Simulation summary

formula  symmetry  case  method  remark  result  experiment
MgZn2S2Se  P3m1  -  DFT-PBEsol  -  atomic volume 21 A^3/atom  -
HfZrO4  Pban  -  DFT-PBEsol  -  a-axis length 5.050 angstrom; lattice parameter b 5.153 angstrom; c 5.047 angstrom; ρ_calc 8.438 g/cm3; mean nearest-neighbour (NN) spacing 2.055 angstrom  -
1T-tin diselenide  -  -  vdW-DF-cx  doubtful: the gap is so narrow that the bands may be crossed or inverted  calculated Eg 0.1 eV  band gap 1.2 eV (300 K, optical absorption)
HfZr3O8  I-42m  -0.8% biaxial strain in the (110) plane  DFT-PBE  -  atomic volume 11 A^3/atom  -